Computed values

- InO3Sb in R-3, no. 148: r²SCAN+rVV10 atomic volume 16.0 Å^3/atom
- X1-O5SiY2: r²SCANh atomic volume 12.4 Å^3/atom; vs measured: O5SiY2 (C2/c): volume = 13.32 Å³/atom (diffraction)
- BaGa2GeTe5 in I4/mmm, no. 139: DFT-r2SCAN atomic volume 33.0 Å^3/atom
- Sr3AuPO2 in Pmm2: DFT-r2SCAN atomic volume 20.9 Å^3/atom
- PS3 in C2: r²SCAN+rVV10 atomic volume 24.1 Å^3/atom
- CGa2 in P21/m, no. 11: DFT-r2SCAN atomic volume 17.2 Å^3/atom
- Ca2TaTe4 in P-1, no. 2: DFT-r2SCAN atomic volume 31.7 Å^3/atom
- GaLuO in P21/c, no. 14: DFT-r2SCAN atomic volume 16.0 Å^3/atom
- MoO7Y2 in P21/c, no. 14: r²SCAN+rVV10 atomic volume 12.0 Å^3/atom
- Ba3LiNb4O15Ru in Pmc21, no. 26: DFT-r2SCAN atomic volume 13.3 Å^3/atom
- Ru3AlSb4 in P4/nmm: r²SCAN+rVV10 atomic volume 19.3 Å^3/atom
- HfO5Sn3 in Pca21, no. 29: r²SCAN+rVV10 atomic volume 16.2 Å^3/atom
- Al4Pt7Y in Immm, no. 71, non-spin-polarized: DFT-r2SCAN atomic volume 15.3 Å^3/atom
- La2Te3 in P42/nmc, no. 137: r²SCAN+rVV10 atomic volume 35.7 Å^3/atom
- Al3Mg3N5 in P2/m, no. 10: DFT-HSE06 atomic volume 11.1 Å^3/atom
- OSe3Zr2 in P-3m1, no. 164: r²SCAN+rVV10 atomic volume 21.7 Å^3/atom
- N5Ti2V3 in C2/m, no. 12: DFT-r2SCAN atomic volume 9.2 Å^3/atom
- Gd2O5V in P21/c, no. 14: r²SCAN+U atomic volume 14.1 Å^3/atom
- B4Mn2W3 in Imm2, no. 44: DFT-r2SCAN atomic volume 10.3 Å^3/atom
- Ga3Mg4Mn3 in Pmma, no. 51: DFT-r2SCAN atomic volume 17.6 Å^3/atom
- B4Cr5 in P-4m2, no. 115, non-spin-polarized: DFT-r2SCAN atomic volume 8.6 Å^3/atom
- BeMgSe2 in I-42d, no. 122: r²SCANh atomic volume 21.3 Å^3/atom
- AlCrGeSe5 in P21/c: r²SCAN+rVV10 atomic volume 26.0 Å^3/atom
- AuIn2Pd in Fm-3m, no. 225: r²SCAN+rVV10 atomic volume 18.3 Å^3/atom
- Cu2Ge2Te3 in P1, no. 1: r²SCAN+rVV10 atomic volume 25.9 Å^3/atom
- Bi3Li8SbTl4 in P-3m1, no. 164: r²SCAN+rVV10 atomic volume 22.4 Å^3/atom
- half-Heusler TiNiGe in F-43m: DFT-r2SCAN atomic volume 14.8 Å^3/atom
- tetragonal BaC2: DFT-r2SCAN atomic volume 23.1 Å^3/atom
- La2AlWN5 in P212121: DFT-r2SCAN atomic volume 15.3 Å^3/atom
- Al2NbO5 in P-1, no spin: DFT-r2SCAN atomic volume 10.0 Å^3/atom
- In2PtSe5 in C2/m, no. 12: r²SCAN+rVV10 atomic volume 25.1 Å^3/atom
- Al2GeInO6 in R-3, no. 148: r²SCAN+U atomic volume 11.6 Å^3/atom